Relaxed structures from a DFT study of Fe on In's site in InSb (F-43m)

They can include metastable forms and reference structures, such as a clean host or a free molecule. Learned potentials proposed many of the starting structures, and made any amorphous part.

A periodic cell (FeIn26Sb27, charge -1, net moment 4 μB), relaxed in r2SCAN+rVV10 with forces of up to 0.17 eV/Å left:
54
Lattice="9.7811 0 -9.7811 0 9.7811 -9.7811 9.7811 9.7811 0" pbc="T T T"
In 12.983 12.991 -19.526
In 16.317 16.333 -19.517
Sb 11.244 11.273 -18.089
Sb 18.008 18.031 -18.02
Sb 14.653 14.654 -17.946
In 12.987 9.852 -16.357
In 9.803 13.003 -16.347
In 16.29 13.048 -16.296
In 13.046 16.288 -16.295
In 19.532 16.338 -16.324
In 16.324 19.549 -16.325
Sb 11.416 8.163 -14.688
Sb 8.15 11.416 -14.673
Sb 14.669 11.4 -14.674
Sb 11.398 14.659 -14.678
Sb 17.942 14.659 -14.667
Sb 14.672 17.93 -14.671
In 13.049 6.545 -13.04
In 3.245 9.77 -13.015
In 9.784 9.779 -13.045
In 16.353 9.855 -12.987
In 13.053 13.048 -13.048
In 19.545 13.007 -12.998
In 6.532 13.059 -13.032
In 9.822 16.34 -13.011
In 16.3 16.289 -13.044
Sb 11.423 4.89 -11.417
Sb 8.151 8.144 -11.412
Sb 14.691 8.165 -11.412
Sb 4.887 11.423 -11.408
Sb 11.415 11.415 -11.414
Sb 8.156 14.696 -11.403
Sb 14.685 14.657 -11.399
Sb 18.089 11.285 -11.263
Sb 11.343 18.037 -11.318
In 9.783 6.506 -9.778
In 6.514 9.779 -9.781
In 13.048 9.78 -9.779
In 9.781 13.048 -9.78
In 16.356 12.996 -9.813
In 13.029 16.335 -9.817
Fe 9.771 19.472 -9.788
Sb 14.676 11.42 -8.152
Sb 11.407 14.693 -8.158
Sb 8.139 4.89 -8.143
Sb 11.412 8.145 -8.148
Sb 4.875 8.163 -8.146
Sb 8.146 11.413 -8.149
In 3.254 3.276 -6.525
In 6.521 6.546 -6.514
In 9.779 9.779 -6.513
Sb 4.891 4.898 -4.89
Sb 8.148 8.164 -4.867
Sb 11.412 11.415 -4.888

A periodic cell (FeIn26Sb27, charge +1), relaxed in r2SCAN+rVV10 with forces of up to 0.16 eV/Å left:
54
Lattice="9.7811 0 -9.7811 0 9.7811 -9.7811 9.7811 9.7811 0" pbc="T T T"
Sb 11.168 11.189 -18.177
Sb 18.068 18.122 -18.068
Sb 14.664 14.649 -17.944
In 12.989 9.824 -16.356
In 9.779 6.575 -16.322
In 13.039 16.281 -16.306
Sb 11.418 8.167 -14.672
Sb 8.155 11.408 -14.652
Sb 14.672 11.42 -14.671
Sb 11.401 14.649 -14.679
Sb 17.939 14.654 -14.667
Sb 14.669 17.908 -14.674
In 9.783 9.773 -13.027
In 16.358 9.824 -12.983
In 13.035 13.042 -13.035
In 16.303 16.286 -13.038
Sb 11.413 4.895 -11.413
Sb 8.149 8.137 -11.414
Sb 14.672 8.168 -11.413
Sb 4.913 11.407 -11.405
Sb 11.408 11.409 -11.41
Sb 8.172 14.691 -11.393
Sb 14.675 14.653 -11.402
Sb 11.277 18.123 -11.271
Sb 18.166 11.21 -11.173
In 6.563 3.222 -9.759
In 9.782 6.524 -9.781
In 3.238 6.574 -9.777
In 16.329 6.571 -9.776
In 6.537 9.772 -9.778
In 13.024 9.772 -9.782
In 9.782 13.033 -9.779
Fe 9.771 19.456 -9.789
Sb 8.152 11.408 -8.151
Sb 14.648 11.406 -8.156
Sb 11.393 14.69 -8.167
Sb 8.15 4.895 -8.148
Sb 11.412 8.137 -8.148
Sb 4.893 8.167 -8.144
In 9.77 3.213 -6.569
In 6.524 0.037 -6.522
In 3.252 3.3 -6.526
In 6.514 6.535 -6.503
In 9.779 9.771 -6.533
In 6.527 13.043 -6.526
Sb 4.892 4.889 -4.89
Sb 8.149 8.167 -4.884
Sb 11.405 11.407 -4.91
In 3.26 0.037 -3.256
In 3.276 6.535 -3.269
In 0.015 3.222 -3.216
In 6.534 3.301 -3.248
In 9.795 6.572 -3.233
In 3.212 3.212 -0.014

A periodic cell (FeIn26Sb27, charge +1, net moment 2 μB), relaxed in r2SCAN+rVV10:
54
Lattice="9.7811 0 -9.7811 0 9.7811 -9.7811 9.7811 9.7811 0" pbc="T T T"
In 13.003 12.992 -19.524
Sb 11.269 11.248 -18.075
Sb 17.982 18.029 -18.014
Sb 14.663 14.652 -17.943
In 9.764 6.578 -16.319
In 13.013 9.843 -16.335
In 9.809 12.999 -16.337
In 13.042 16.291 -16.302
Sb 11.417 8.164 -14.681
Sb 8.157 11.41 -14.665
Sb 14.672 11.411 -14.67
Sb 11.399 14.66 -14.672
Sb 17.946 14.652 -14.668
Sb 14.665 17.918 -14.665
In 9.779 3.223 -13.004
In 13.041 6.537 -13.04
In 9.783 9.779 -13.034
In 16.334 9.841 -13.011
In 13.038 13.051 -13.039
In 16.306 16.29 -13.038
Sb 11.421 4.865 -11.405
Sb 8.154 8.133 -11.411
Sb 14.675 8.16 -11.42
Sb 4.902 11.419 -11.404
Sb 11.408 11.411 -11.408
Sb 8.158 14.705 -11.4
Sb 14.676 14.654 -11.4
Sb 18.075 11.253 -11.277
Sb 11.339 18.047 -11.326
In 9.784 6.505 -9.782
In 3.249 6.575 -9.794
In 16.307 6.566 -9.76
In 6.529 9.78 -9.783
In 13.034 9.777 -9.782
In 16.347 12.994 -9.801
In 9.777 13.058 -9.783
Fe 9.768 19.476 -9.77
Sb 8.155 4.862 -8.151
Sb 11.41 8.132 -8.151
Sb 8.152 11.412 -8.154
Sb 14.659 11.412 -8.157
Sb 11.396 14.701 -8.162
Sb 4.891 8.162 -8.14
In 6.521 0.025 -6.52
In 3.252 3.298 -6.529
In 6.529 6.531 -6.521
In 9.777 9.776 -6.531
In 6.524 13.05 -6.524
Sb 4.891 4.895 -4.889
Sb 8.143 8.16 -4.882
Sb 11.407 11.409 -4.907
In 6.537 3.295 -3.252
In 3.257 0.032 -3.248
In 9.806 6.578 -3.238

A periodic cell (FeIn26Sb27, charge +1, net moment 4 μB), relaxed in r2SCAN+rVV10 with forces of up to 0.17 eV/Å left:
54
Lattice="9.7811 0 -9.7811 0 9.7811 -9.7811 9.7811 9.7811 0" pbc="T T T"
In 13.011 13.016 -19.554
Sb 11.251 11.262 -18.096
Sb 18.011 18.02 -18.01
Sb 14.66 14.656 -17.934
In 9.771 6.553 -16.311
In 13.004 9.836 -16.338
In 9.792 13.017 -16.333
In 16.302 13.05 -16.301
Sb 11.418 8.156 -14.679
Sb 8.158 11.406 -14.661
Sb 14.67 11.411 -14.672
Sb 11.409 14.657 -14.681
Sb 17.932 14.659 -14.663
Sb 14.67 17.926 -14.672
In 9.777 3.241 -13.011
In 6.519 6.526 -13.04
In 13.053 6.543 -13.044
In 9.786 9.776 -13.035
In 16.34 9.838 -13.004
In 13.04 13.049 -13.04
In 9.801 16.334 -13.026
Sb 11.417 4.883 -11.415
Sb 8.152 8.139 -11.41
Sb 14.684 8.159 -11.413
Sb 4.902 11.406 -11.404
Sb 11.41 11.406 -11.411
Sb 8.161 14.681 -11.402
Sb 14.679 14.658 -11.409
Sb 18.08 11.281 -11.258
Sb 11.337 18.022 -11.328
In 6.549 3.241 -9.78
In 9.781 6.516 -9.781
In 3.249 6.552 -9.787
In 16.317 6.551 -9.765
In 6.528 9.778 -9.775
In 13.035 9.777 -9.786
In 9.781 13.043 -9.78
Fe 9.773 19.489 -9.788
Sb 11.409 8.139 -8.153
Sb 14.659 11.404 -8.157
Sb 11.402 14.677 -8.158
Sb 8.148 4.883 -8.145
Sb 4.883 8.157 -8.144
Sb 8.149 11.408 -8.149
In 6.533 0.031 -6.531
In 3.256 3.286 -6.523
In 6.519 6.543 -6.51
In 13.042 6.523 -6.52
In 9.777 9.776 -6.527
Sb 4.891 4.888 -4.89
Sb 8.149 8.158 -4.877
Sb 11.403 11.405 -4.901
In 6.529 3.289 -3.254
In 3.25 0.032 -3.247

A periodic cell (FeIn26Sb27, charge -3, net moment 2 μB), relaxed in r2SCAN+rVV10 with forces of up to 0.21 eV/Å left:
54
Lattice="9.7811 0 -9.7811 0 9.7811 -9.7811 9.7811 9.7811 0" pbc="T T T"
In 12.991 12.974 -19.504
In 16.382 16.366 -19.45
Sb 18.146 18.156 -18.157
Sb 11.256 11.251 -18.086
Sb 14.66 14.659 -17.948
In 12.986 9.83 -16.357
In 19.446 16.371 -16.386
In 16.378 19.471 -16.385
In 9.839 12.976 -16.35
In 16.276 13.048 -16.277
In 13.063 16.28 -16.285
Sb 11.396 8.132 -14.711
Sb 8.13 11.409 -14.697
Sb 14.671 11.363 -14.673
Sb 11.404 14.657 -14.684
Sb 17.943 14.663 -14.661
Sb 14.671 17.96 -14.673
In 9.784 9.783 -13.066
In 13.069 13.046 -13.065
In 16.28 16.283 -13.061
In 13.035 6.546 -13.03
In 16.364 9.84 -12.977
In 19.493 12.968 -12.986
In 6.54 13.051 -13.022
In 9.899 16.361 -12.961
In 12.961 19.47 -12.964
Sb 11.414 4.86 -11.422
Sb 8.147 8.143 -11.417
Sb 14.711 8.136 -11.397
Sb 4.868 11.409 -11.43
Sb 11.414 11.415 -11.414
Sb 8.152 14.72 -11.41
Sb 14.679 14.666 -11.394
Sb 18.104 11.234 -11.238
Sb 11.188 18.155 -11.197
In 12.955 16.373 -9.889
Fe 9.794 0.069 -9.77
In 9.782 6.492 -9.779
In 6.5 9.783 -9.778
In 13.065 9.781 -9.781
In 16.356 12.969 -9.848
In 9.784 13.077 -9.777
Sb 4.855 8.134 -8.165
Sb 8.139 4.86 -8.146
Sb 11.413 8.144 -8.146
Sb 8.149 11.415 -8.145
Sb 14.692 11.415 -8.136
Sb 11.412 14.722 -8.145
In 6.532 6.546 -6.524
In 9.779 9.78 -6.489
In 13.026 13.05 -6.535
Sb 4.891 4.896 -4.89
Sb 11.427 11.414 -4.865
Sb 8.165 8.134 -4.844

A periodic cell (FeIn26Sb27, charge -2, net moment 3 μB), relaxed in r2SCAN+rVV10 with forces of up to 0.16 eV/Å left:
54
Lattice="9.7811 0 -9.7811 0 9.7811 -9.7811 9.7811 9.7811 0" pbc="T T T"
In 12.982 12.984 -19.513
In 16.352 16.35 -19.486
Sb 11.237 11.264 -18.101
Sb 18.067 18.079 -18.064
Sb 14.661 14.657 -17.951
In 12.977 9.855 -16.366
In 9.828 12.989 -16.358
In 16.286 13.048 -16.287
In 13.054 16.284 -16.292
In 19.491 16.348 -16.348
In 16.348 19.511 -16.346
Sb 11.409 8.151 -14.702
Sb 8.143 11.419 -14.686
Sb 14.669 11.384 -14.673
Sb 11.397 14.658 -14.682
Sb 17.944 14.66 -14.663
Sb 14.669 17.942 -14.671
In 9.781 9.779 -13.06
In 13.057 13.048 -13.055
In 16.291 16.287 -13.051
In 13.045 6.551 -13.037
In 16.365 9.859 -12.976
In 19.514 12.991 -12.983
In 6.535 13.055 -13.026
In 9.86 16.349 -12.992
In 12.995 19.513 -12.992
Sb 11.423 4.883 -11.422
Sb 8.149 8.144 -11.414
Sb 14.703 8.155 -11.405
Sb 4.877 11.419 -11.417
Sb 11.414 11.41 -11.416
Sb 8.158 14.704 -11.406
Sb 14.681 14.66 -11.395
Sb 11.278 18.079 -11.274
Sb 18.101 11.27 -11.243
In 12.995 16.35 -9.85
In 9.782 6.5 -9.78
In 6.504 9.779 -9.781
In 13.059 9.78 -9.778
In 16.36 12.988 -9.827
In 9.782 13.054 -9.78
Fe 9.777 19.511 -9.783
Sb 4.862 8.153 -8.154
Sb 11.406 14.701 -8.155
Sb 8.138 4.884 -8.138
Sb 11.413 8.144 -8.148
Sb 8.147 11.41 -8.146
Sb 14.685 11.418 -8.143
In 6.524 6.553 -6.516
In 9.783 9.78 -6.5
In 13.032 13.054 -6.529
Sb 4.892 4.898 -4.889
Sb 8.157 8.155 -4.856
Sb 11.418 11.42 -4.875

A periodic cell (FeIn26Sb27, net moment 5 μB), relaxed in r2SCAN+rVV10 with forces of up to 0.14 eV/Å left:
54
Lattice="9.7811 0 -9.7811 0 9.7811 -9.7811 9.7811 9.7811 0" pbc="T T T"
In 16.317 16.325 -19.542
Sb 11.254 11.28 -18.091
Sb 18.007 18.025 -18.005
Sb 14.656 14.658 -17.937
In 9.768 6.546 -16.313
In 13.002 9.83 -16.34
In 9.789 13.011 -16.336
In 16.299 13.047 -16.301
In 13.042 16.298 -16.301
Sb 11.415 8.161 -14.68
Sb 8.155 11.413 -14.663
Sb 14.67 11.413 -14.673
Sb 11.407 14.659 -14.684
Sb 17.935 14.66 -14.662
Sb 14.67 17.929 -14.672
In 9.78 3.235 -13.008
In 13.053 6.54 -13.043
In 9.785 9.775 -13.037
In 16.34 9.832 -13.003
In 13.043 13.047 -13.042
In 9.805 16.327 -13.025
In 16.301 16.299 -13.041
Sb 11.416 4.896 -11.415
Sb 8.15 8.145 -11.411
Sb 14.684 8.163 -11.41
Sb 4.9 11.413 -11.408
Sb 11.413 11.412 -11.414
Sb 8.163 14.685 -11.4
Sb 14.683 14.659 -11.406
Sb 18.078 11.296 -11.263
Sb 11.342 18.026 -11.331
In 6.554 3.233 -9.778
In 13.006 3.228 -9.777
In 3.249 6.544 -9.791
In 9.782 6.517 -9.78
In 6.525 9.776 -9.777
In 13.037 9.776 -9.783
In 9.782 13.035 -9.78
Fe 9.773 19.49 -9.787
Sb 11.409 8.146 -8.151
Sb 14.662 11.41 -8.154
Sb 11.402 14.68 -8.159
Sb 8.148 4.896 -8.145
Sb 4.882 8.162 -8.147
Sb 8.147 11.411 -8.148
In 6.535 0.015 -6.531
In 3.257 3.278 -6.522
In 6.517 6.539 -6.51
In 9.777 9.775 -6.523
Sb 4.891 4.892 -4.889
Sb 8.151 8.162 -4.877
Sb 11.406 11.411 -4.898
In 6.53 3.281 -3.252
In 3.248 0.016 -3.245

A periodic cell (FeIn63Sb64, charge -1, net moment 4 μB), relaxed in r2SCAN+rVV10:
128
Lattice="-13.0415 0 13.0415 0 13.0415 13.0415 -13.0415 13.0415 0" pbc="T T T"
In -6.514 3.259 3.255
In -9.788 6.535 3.253
Sb -4.891 4.895 4.892
Sb -8.152 8.159 4.889
Sb -11.418 11.414 4.868
Sb -14.673 14.672 4.872
In -6.521 -0.002 6.521
In -9.787 3.257 6.528
In -3.255 3.257 6.514
In -13.045 6.518 6.526
In -6.521 6.53 6.521
In -9.789 9.797 6.51
In -13.044 13.042 6.504
Sb -8.15 4.895 8.15
Sb -11.41 8.156 8.148
Sb -14.671 11.414 8.147
Sb -8.151 11.417 8.149
Sb -11.416 14.671 8.147
Sb -4.889 8.159 8.153
Sb -17.933 14.675 8.15
Sb -14.674 17.935 8.152
In -6.527 3.259 9.787
In -9.783 6.523 9.784
In -3.252 6.536 9.789
In -13.044 9.782 9.781
In -6.511 9.798 9.788
In -16.302 13.043 9.78
In -9.781 13.049 9.781
In -13.04 16.306 9.781
Sb -11.407 4.882 11.408
Sb -14.669 8.147 11.413
Sb -8.148 8.157 11.41
Sb -17.934 11.414 11.411
Sb -11.41 11.414 11.411
Sb -4.87 11.414 11.418
Sb -21.208 14.675 11.412
Sb -14.672 14.676 11.412
Sb -8.147 14.672 11.415
Sb -17.931 17.936 11.409
Sb -11.412 17.938 11.413
Sb -14.67 21.215 11.414
In -19.554 6.516 13.039
In -13.042 6.505 13.042
In -6.53 6.514 13.044
In -16.302 9.782 13.039
In -9.781 9.782 13.046
In -19.577 13.043 13.04
In -13.041 13.044 13.042
In -6.506 13.043 13.044
In -16.303 16.307 13.045
In -9.78 16.306 13.04
In -13.041 19.582 13.042
Fe -13.045 26.052 13.042
In -22.873 16.258 13.077
In -16.272 22.853 13.088
Sb -24.579 14.56 14.548
Sb -14.57 24.549 14.562
Sb -14.675 4.882 14.675
Sb -11.414 8.148 14.671
Sb -17.934 8.156 14.674
Sb -21.212 11.414 14.667
Sb -14.672 11.414 14.673
Sb -8.148 11.415 14.672
Sb -17.936 14.672 14.67
Sb -11.411 14.676 14.673
Sb -4.873 14.674 14.671
Sb -21.21 17.917 14.664
Sb -14.669 17.938 14.671
Sb -8.151 17.936 14.673
Sb -17.934 21.191 14.669
Sb -11.411 21.214 14.67
In -16.299 6.523 16.3
In -19.57 9.797 16.297
In -13.039 9.782 16.304
In -16.302 13.049 16.304
In -9.781 13.042 16.304
In -22.874 13.08 16.25
In -26.051 16.26 16.254
In -19.57 16.304 16.301
In -13.043 16.306 16.304
In -22.825 19.556 16.302
In -16.305 19.565 16.306
In -19.562 22.82 16.305
In -13.086 22.859 16.263
In -16.264 26.05 16.261
Sb -14.672 8.156 17.936
Sb -17.93 11.417 17.936
Sb -11.411 11.414 17.937
Sb -21.209 14.667 17.916
Sb -14.667 14.672 17.937
Sb -8.15 14.675 17.932
Sb -24.463 17.919 17.917
Sb -17.932 17.926 17.934
Sb -11.408 17.936 17.932
Sb -21.197 21.19 17.933
Sb -14.666 21.195 17.927
Sb -17.923 24.457 17.921
In -13.039 6.517 19.558
In -16.293 9.797 19.576
In -13.04 13.042 19.58
In -19.563 13.053 19.562
In -22.827 16.303 19.555
In -16.3 16.303 19.571
In -19.563 19.561 19.562
In -22.824 22.821 19.57
In -16.302 22.822 19.557
Sb -14.664 11.414 21.217
Sb -17.917 14.667 21.21
Sb -11.409 14.672 21.211
Sb -21.194 17.927 21.19
Sb -14.662 17.918 21.207
Sb -24.46 21.195 21.198
Sb -17.928 21.19 21.192
Sb -21.2 24.457 21.203
In -19.557 16.305 22.824
In -22.82 19.566 22.819
In -16.3 19.555 22.822
In -19.563 22.819 22.821
In -16.252 13.081 22.875
In -13.072 16.261 22.87
In -26.037 22.861 22.864
In -22.859 26.051 22.864
Sb -17.915 17.918 24.46
Sb -21.193 21.193 24.457
Sb -14.546 14.563 24.575
Sb -24.555 24.555 24.564
In -16.253 16.26 26.047
In -22.854 22.856 26.038

A periodic cell (FeIn63Sb64, net moment 5 μB), relaxed in r2SCAN+rVV10:
128
Lattice="-13.0415 0 13.0415 0 13.0415 13.0415 -13.0415 13.0415 0" pbc="T T T"
In -6.515 6.518 0.002
In -6.519 3.264 3.259
In -9.783 6.531 3.258
In -3.261 6.524 3.263
Sb -4.891 4.894 4.892
Sb -8.15 8.157 4.891
Sb -11.414 11.416 4.88
Sb -14.67 14.67 4.885
In -6.52 0.005 6.521
In -9.783 3.263 6.523
In -3.257 3.264 6.519
In -13.04 6.518 6.526
In -6.519 6.527 6.521
In 0 6.518 6.516
In -16.302 9.784 6.521
In -9.782 9.79 6.516
In -13.04 13.041 6.518
Sb -8.148 4.894 8.149
Sb -11.41 14.674 8.148
Sb -11.41 8.156 8.15
Sb -4.888 8.156 8.153
Sb -14.67 11.413 8.152
Sb -8.15 11.418 8.152
Sb -17.929 14.675 8.151
Sb -14.67 17.935 8.153
In -6.52 3.264 9.782
In -16.299 6.516 9.785
In -9.778 6.524 9.779
In -3.255 6.531 9.785
In -19.562 9.783 9.781
In -13.042 9.782 9.784
In -6.514 9.789 9.783
In -16.301 13.043 9.782
In -9.781 13.048 9.783
In -13.039 16.303 9.782
In -6.518 16.304 9.784
Sb -11.408 4.887 11.409
Sb -14.668 8.148 11.414
Sb -8.149 8.156 11.412
Sb -17.93 11.412 11.412
Sb -11.41 11.414 11.411
Sb -4.879 11.416 11.415
Sb -21.196 14.671 11.41
Sb -14.67 14.674 11.412
Sb -8.148 14.674 11.414
Sb -17.928 17.936 11.411
Sb -11.411 17.936 11.412
Sb -14.667 21.207 11.415
In -13.041 6.511 13.042
In -6.526 6.518 13.041
In -16.299 9.781 13.041
In -9.783 9.782 13.043
In -19.565 13.041 13.041
In -13.041 13.043 13.042
In -6.516 13.041 13.043
In -22.857 16.266 13.049
In -16.301 16.304 13.043
In -9.782 16.304 13.042
In -13.041 19.57 13.042
Fe -13.042 26.068 13.042
In -16.274 22.852 13.061
Sb -24.567 14.562 14.556
Sb -14.57 24.556 14.572
Sb -14.672 4.886 14.675
Sb -11.414 8.148 14.669
Sb -17.932 8.156 14.673
Sb -21.202 11.416 14.669
Sb -14.671 11.412 14.672
Sb -8.151 11.413 14.671
Sb -17.934 14.674 14.671
Sb -11.411 14.673 14.672
Sb -4.884 14.67 14.673
Sb -21.209 17.916 14.664
Sb -14.67 17.936 14.671
Sb -8.153 17.935 14.672
Sb -17.927 21.201 14.669
Sb -11.414 21.206 14.669
In -9.785 6.516 16.298
In -19.566 9.79 16.302
In -13.039 9.782 16.301
In -6.521 9.783 16.303
In -16.299 13.047 16.301
In -9.782 13.042 16.302
In -22.858 13.064 16.266
In -26.073 16.266 16.266
In -19.565 16.305 16.3
In -13.043 16.303 16.302
In -16.301 19.567 16.301
In -13.06 22.852 16.275
In -16.273 26.071 16.275
Sb -14.671 8.156 17.934
Sb -17.93 11.418 17.933
Sb -11.411 11.412 17.933
Sb -21.204 14.671 17.919
Sb -14.669 14.673 17.936
Sb -8.152 14.675 17.931
Sb -24.459 17.916 17.915
Sb -17.932 17.934 17.931
Sb -11.411 17.935 17.93
Sb -21.195 21.189 17.928
Sb -14.669 21.201 17.927
Sb -17.923 24.458 17.923
In -16.299 9.79 19.57
In -9.78 9.782 19.563
In -19.562 13.046 19.562
In -13.041 13.041 19.568
In -22.823 16.305 19.559
In -16.301 16.305 19.565
In -19.562 19.564 19.563
Sb -14.667 11.416 21.206
Sb -17.919 14.672 21.206
Sb -11.41 14.671 21.2
Sb -21.191 17.933 21.193
Sb -14.665 17.916 21.209
Sb -24.455 21.201 21.198
Sb -17.928 21.19 21.196
Sb -21.2 24.458 21.201
In -22.822 19.567 22.823
In -16.265 13.064 22.86
In -13.05 16.268 22.858
In -26.061 22.853 22.852
In -22.849 26.071 22.85
Sb -17.914 17.915 24.46
Sb -21.197 21.201 24.457
Sb -14.555 14.562 24.568
Sb -24.553 24.56 24.556
In -16.265 16.266 26.075
In -22.849 22.853 26.065

A periodic cell (FeIn26Sb27, net moment 5 μB), relaxed in HSE06 with forces of up to 0.13 eV/Å left:
54
Lattice="9.7811 0 -9.7811 0 9.7811 -9.7811 9.7811 9.7811 0" pbc="T T T"
In 13.006 13.014 -19.552
In 16.312 16.321 -19.546
Sb 11.286 11.298 -18.058
Sb 17.983 17.999 -17.983
Sb 14.662 14.659 -17.939
In 9.77 6.543 -16.309
In 13.007 9.83 -16.335
In 9.795 13.015 -16.336
In 16.298 13.045 -16.298
Sb 11.419 8.16 -14.683
Sb 8.159 11.417 -14.666
Sb 14.67 11.408 -14.673
Sb 11.405 14.66 -14.679
Sb 17.937 14.662 -14.666
Sb 14.671 17.921 -14.672
In 9.772 3.238 -13.007
In 6.524 6.514 -13.037
In 13.049 6.54 -13.042
In 9.787 9.775 -13.041
In 16.334 9.831 -13.009
In 13.045 13.044 -13.044
In 9.801 16.323 -13.03
Sb 11.417 4.891 -11.417
Sb 8.153 8.148 -11.409
Sb 14.686 8.162 -11.415
Sb 4.897 11.417 -11.404
Sb 11.412 11.412 -11.412
Sb 8.158 14.684 -11.405
Sb 14.678 14.661 -11.405
Sb 11.363 17.999 -11.355
Sb 18.048 11.309 -11.292
In 6.554 3.237 -9.785
In 3.253 6.541 -9.787
In 9.781 6.511 -9.78
In 6.521 9.775 -9.775
In 13.041 9.775 -9.785
In 9.782 13.041 -9.78
Fe 9.776 19.497 -9.785
Sb 11.407 8.149 -8.153
Sb 14.665 11.415 -8.156
Sb 11.406 14.68 -8.154
Sb 8.146 4.891 -8.143
Sb 4.88 8.161 -8.143
Sb 8.149 11.412 -8.149
In 6.529 0.025 -6.526
In 3.259 3.278 -6.52
In 6.52 6.54 -6.513
In 13.038 6.513 -6.524
In 9.775 9.775 -6.519
Sb 4.892 4.898 -4.889
Sb 8.146 8.161 -4.874
Sb 11.403 11.416 -4.895
In 3.254 0.026 -3.251
In 6.527 3.28 -3.255

A periodic cell (FeIn26Sb27, charge -1, net moment 4 μB), relaxed in HSE06 with forces of up to 0.14 eV/Å left:
54
Lattice="9.7811 0 -9.7811 0 9.7811 -9.7811 9.7811 9.7811 0" pbc="T T T"
In 12.992 12.998 -19.533
In 16.31 16.324 -19.519
Sb 11.284 11.307 -18.055
Sb 17.98 18.003 -17.993
Sb 14.652 14.654 -17.942
In 12.996 9.843 -16.348
In 9.802 13.005 -16.341
In 16.294 13.047 -16.296
In 13.043 16.291 -16.295
In 19.53 16.331 -16.32
In 16.319 19.546 -16.32
Sb 11.415 8.16 -14.69
Sb 8.146 11.417 -14.675
Sb 14.669 11.401 -14.674
Sb 11.397 14.659 -14.68
Sb 17.943 14.66 -14.665
Sb 14.672 17.933 -14.672
In 13.045 6.544 -13.04
In 9.782 9.781 -13.049
In 16.344 9.846 -12.997
In 13.049 13.047 -13.047
In 19.546 13.01 -13.003
In 9.822 16.333 -13.017
In 16.302 16.292 -13.045
In 13.03 19.547 -13.02
Sb 11.42 4.89 -11.417
Sb 8.152 8.149 -11.411
Sb 14.689 8.161 -11.412
Sb 4.888 11.422 -11.413
Sb 11.411 11.412 -11.41
Sb 8.154 14.697 -11.404
Sb 14.687 14.656 -11.402
Sb 18.05 11.321 -11.296
Sb 11.37 18.006 -11.345
In 9.782 6.508 -9.779
In 6.512 9.78 -9.781
In 13.051 9.781 -9.777
In 16.347 13.004 -9.805
In 9.782 13.053 -9.78
In 13.036 16.325 -9.815
Fe 9.772 19.479 -9.788
Sb 8.151 11.412 -8.151
Sb 11.41 14.694 -8.155
Sb 8.143 4.89 -8.143
Sb 11.41 8.149 -8.149
Sb 4.876 8.16 -8.145
Sb 14.676 11.421 -8.147
In 3.255 3.276 -6.524
In 6.524 6.544 -6.515
In 9.781 9.78 -6.509
Sb 4.891 4.902 -4.889
Sb 8.15 8.161 -4.867
Sb 11.417 11.417 -4.886
In 6.531 3.277 -3.252

A periodic cell (FeIn26Sb27, charge +1), relaxed in HSE06 with forces of up to 0.16 eV/Å left:
54
Lattice="9.7811 0 -9.7811 0 9.7811 -9.7811 9.7811 9.7811 0" pbc="T T T"
Sb 11.177 11.19 -18.169
Sb 18.038 18.108 -18.039
Sb 14.669 14.653 -17.946
In 12.988 9.825 -16.357
In 9.791 6.572 -16.318
In 13.034 16.278 -16.311
Sb 11.422 8.171 -14.672
Sb 8.163 11.412 -14.651
Sb 14.672 11.411 -14.671
Sb 11.398 14.654 -14.674
Sb 17.942 14.656 -14.673
Sb 14.669 17.898 -14.673
In 9.786 9.771 -13.026
In 16.357 9.824 -12.985
In 13.037 13.038 -13.04
In 16.308 16.282 -13.033
Sb 11.415 4.896 -11.412
Sb 8.151 8.139 -11.412
Sb 14.674 8.171 -11.417
Sb 4.914 11.411 -11.398
Sb 11.409 11.411 -11.41
Sb 8.167 14.688 -11.397
Sb 14.67 14.655 -11.401
Sb 11.308 18.109 -11.299
Sb 18.156 11.209 -11.182
In 6.564 3.227 -9.758
In 9.781 6.52 -9.781
In 3.243 6.571 -9.764
In 16.323 6.569 -9.787
In 6.539 9.771 -9.776
In 13.024 9.77 -9.785
In 9.781 13.033 -9.78
Fe 9.77 19.428 -9.79
Sb 8.152 11.411 -8.15
Sb 14.647 11.41 -8.163
Sb 11.396 14.684 -8.163
Sb 8.151 4.896 -8.145
Sb 11.409 8.138 -8.15
Sb 4.893 8.171 -8.14
In 9.773 3.216 -6.571
In 6.509 0.061 -6.506
In 3.256 3.297 -6.522
In 6.514 6.538 -6.504
In 9.776 9.77 -6.533
In 6.523 13.039 -6.523
Sb 4.892 4.893 -4.888
Sb 8.145 8.169 -4.883
Sb 11.398 11.411 -4.911
In 3.275 0.061 -3.271
In 6.531 3.297 -3.252
In 3.274 6.538 -3.269
In 0.016 3.227 -3.214
In 9.784 6.57 -3.238
In 3.212 3.217 -0.013

A periodic cell (FeIn26Sb27, charge -3, net moment 2 μB), relaxed in HSE06:
54
Lattice="9.7811 0 -9.7811 0 9.7811 -9.7811 9.7811 9.7811 0" pbc="T T T"
In 13.003 12.996 -19.5
In 16.351 16.351 -19.485
Sb 11.289 11.302 -18.054
Sb 18.037 18.081 -18.04
Sb 14.675 14.666 -17.94
In 12.992 9.847 -16.351
In 19.473 16.347 -16.363
In 9.843 12.997 -16.339
In 16.283 13.035 -16.287
In 13.046 16.28 -16.296
In 16.331 19.509 -16.344
Sb 11.407 8.146 -14.706
Sb 8.142 11.416 -14.687
Sb 14.678 11.38 -14.665
Sb 11.404 14.667 -14.667
Sb 17.948 14.666 -14.669
Sb 14.669 17.949 -14.673
In 9.784 9.776 -13.06
In 13.055 13.035 -13.059
In 16.283 16.277 -13.061
In 13.033 6.541 -13.031
In 16.357 9.843 -12.983
In 19.494 12.984 -13.001
In 6.539 13.056 -13.024
In 9.858 16.349 -12.989
In 13.002 19.51 -13.009
Sb 11.416 4.864 -11.419
Sb 8.147 8.143 -11.416
Sb 14.704 8.15 -11.406
Sb 4.878 11.417 -11.418
Sb 11.417 11.407 -11.408
Sb 8.164 14.713 -11.397
Sb 14.675 14.668 -11.395
Sb 18.065 11.295 -11.278
Sb 11.304 18.081 -11.306
In 12.981 16.348 -9.867
In 9.782 6.495 -9.779
In 6.505 9.776 -9.777
In 13.061 9.775 -9.78
In 16.341 12.984 -9.849
In 9.783 13.055 -9.777
Fe 9.786 19.547 -9.776
Sb 4.859 8.147 -8.153
Sb 11.409 14.72 -8.152
Sb 8.143 4.864 -8.145
Sb 11.415 8.149 -8.145
Sb 8.154 11.407 -8.142
Sb 14.69 11.422 -8.141
In 6.532 6.541 -6.526
In 9.781 9.775 -6.497
In 13.022 13.048 -6.539
Sb 4.891 4.901 -4.889
Sb 8.156 8.15 -4.854
Sb 11.422 11.422 -4.869
